DFT results

Within GW (G₀W₀@PBE), tetragonal PbTiO₃ (No. 99) (under biaxial strain of -3.6% in the (110) plane) is found to have a calculated direct gap E_g,dir of 4.108 eV.
Within PBE, HfZrTiN₃ (No. 44) (under biaxial strain of -1.6% in the (001) plane) is found to have a unit cell dimension a of 3.116 Å, a cell length b of 4.408 Å, a length of lattice vector c of 9.614 Å, a density of 9.045 g/cm^3, a mean nearest-neighbour (NN) spacing of 2.197 Å and a shortest center-to-vertex distance in the Ti coordination polyhedron of 2.202 Å.
Ru4Ge3Si (R3) (-1% biaxial strain in the (0001) plane) was studied in r²SCAN, where its strain perpendicular to the (0001) plane equals 0.600 %.
Within WC, Nb3Mo2CN4 (Amm2) (-0.75% biaxial strain in the (001) plane) is found to have a cell volume per atom of 10.4 Å³/atom.
CaNi4O8 (R-3m) (-2.4% biaxial strain in the (0001) plane) was studied in PBE, where its cell volume per atom equals 11.8 Å³/atom.
Within PBE, CrZrHfN₃ (No. 107) (in the CrTiHfN₃ lattice) is found to have a DOS within ~0.2 eV of E_F of 0.317 states/eV per atom, a near-E_F spin polarization of -8.99 % and a maximum spin magnetic moment on a single atom of 1.957 Bohr magnetons.
Within PBE, Li6ZnO4 (P42/nmc) (+0.5% biaxial strain in the (001) plane) is found to have a strain perpendicular to the (001) plane of -0.241 %.
In2PAs (P-4m2) was studied in PET-OMAD-S (machine-learned potential) (remark: without LO-TO splitting), where its highest Γ-point phonon frequency equals 297 1/cm.
Within optB88-vdW, rock-salt AlP is found to have a DOS within ~0.2 eV of E_F of 0.345 states/eV per atom, an average v_F of 6.223 10⁵ m/s, an isotropic shear modulus μ (Hill approximation) of 51.06 GPa, a Young's modulus (Voigt–Reuss–Hill average) of 130.2 GPa, a second-order elastic constant C11 of 175.8 GPa and a second-order elastic constant C12 of 57.19 GPa.
Zn₂GaAl₃O₈ (No. 8) was studied in SevenNet-l3i5 (machine-learned potential), where its incompressibility equals 184 GPa.
Within HSE06@PBE, a sheet of GaS (+0.8% uniaxial strain along a shortest lattice vector) is found to have a VBM depth below vacuum of 6.75 eV.
When YTaO4 (C2/c) is measured, the optical gap is 5.0 eV (single crystal, absorption edge from Tauc plots of polarized transmittance). M-YTaO₄ was studied in r²SCAN, where its calculated VBM–CBM gap equals 4.60 eV.
PbBF₄I (No. 216) was studied in HSE06, where its calculated direct gap E_g,dir equals 3.736 eV.
Within PBE+D3, HAsTe₃ (No. 148) (remark: without LO-TO splitting) is found to have a highest Γ-point phonon frequency of 664 1/cm.
Within SevenNet-l3i5 (machine-learned potential), TiWO5 (I4mm) (remark: without LO-TO splitting) is found to have a highest Γ-point phonon frequency of 958 1/cm.
LiMnBiF₆ (No. 150) was studied in r²SCAN, where its magnetization M equals 0.56 μB/atom.
An ultrathin sheet of ordered Ge₀.₅Sn₀.₅I₂ (in-plane ε_xx = ε_yy = +1.5%) was studied in r²SCAN, where its electron affinity χ equals 4.04 eV.
Within PBE, MoWO5 (I4mm) is found to have a DOS within ~0.2 eV of E_F of 0.406 states/eV per atom.
Within PBEsol, ZrSi₅Ge₆ (No. 5) is found to have an E_form of 0.17 eV atom⁻¹.
MgGa₂GeN₄ (No. 82) (under biaxial strain of +3% in the (110) plane) was studied in PBEsol, where its static relative permittivity equals 10.8.
Within GW (G₀W₀@PBE), Li3N (P6/mmm) is found to have a calculated direct gap E_g,dir of 1.967 eV.
Within LDA, CuSn₃O₄ (No. 99) (at 6 GPa) is found to have a calculated VBM–CBM gap of 0.00 eV.
Cd₃SnTe₄ (No. 123) was studied in r²SCAN, where its DOS within ~0.2 eV of E_F equals 0.220 states/eV per atom.
Experiment gives PbSiO3 (phase not stated) a density of 6.49 g/cm³ (298 K). PbSiO3 (Pm-3m) was studied in LDA, where its density equals 9.438 g/cm^3, its mean nearest-neighbour (NN) spacing equals 1.992 Å, its unit cell dimension a equals 3.680 Å and its mean Si-site bond distance (CN = 6) equals 1.840 Å.
Within r²SCAN, SnPbZrTiO₆ (No. 25) is found to have a calculated VBM–CBM gap of 1.85 eV.
FeCoCuPb (No. 216) was studied in MACE-MPA-0 (machine-learned potential), where its cell volume per atom equals 14.7 Å³/atom.
beta-GaAlO₃ (under biaxial strain of +1.5% in the (001) plane) was studied in SevenNet-l3i5 (machine-learned potential), where its energy relative to the unstrained structure equals 5.083 meV per atom and its direction-averaged in-plane stress σ_ip (positive for tension) equals 5.138 GPa.
Within PBE+D3(BJ), WReS₂Se₂ (No. 187) is found to have a cell volume per atom of 18.2 Å³/atom.
Within r²SCAN, LuScSi₂O₇ (No. 5) is found to have an E_form of -3.47 eV atom⁻¹.
V₂Se₅ (No. 139) (at 6 GPa) was studied in WC (remark: doubtful: the average over energy may be far from the value at the Fermi level itself, and can even change the other way), where its DOS within ~0.2 eV of E_F equals 0.721 states/eV per atom.
KLiNb₂Se₄ (No. 164) (ε_[11-20] = +2%, uniaxial) was studied in PBE, where its calculated direct gap E_g,dir equals 1.263 eV.
PrBi₂O₄I (No. 123) (ε_[100] = +0.5%, uniaxial) was studied in PBEsol, where its DOS within ~0.2 eV of E_F equals 1.049 states/eV per atom, its near-E_F spin polarization equals 96.99 %, its maximum spin magnetic moment on a single atom equals 1.794 Bohr magnetons, its energy relative to the unstrained structure equals 0.173 meV per atom and its tension-positive uniaxial stress equals 0.555 GPa.